Computed values

Q: What does r2SCAN+rVV10 give for YbMg₂Bi₂ (P3̄m1)?
A: The atomic volume is 29.2 Å³/atom.
Experiment gives it a volume of 29.57 Å³/atom (173 K, diffraction).

Task: estimate the r2SCAN+U result for Na₅Li₃Fe₂O₁₀ (P1̄).
Answer: first-stage gravimetric O₂ release capacity 7.9 %

Task: estimate the rev-vdW-DF2 result for (S₆)(NH₃) (P1).
Answer: atomic volume 17.8 Å³/atom

Task: estimate the r2SCAN meta-GGA result for BaNi₂Ga₂ (Cmcm).
Answer: atomic volume 21.1 Å³/atom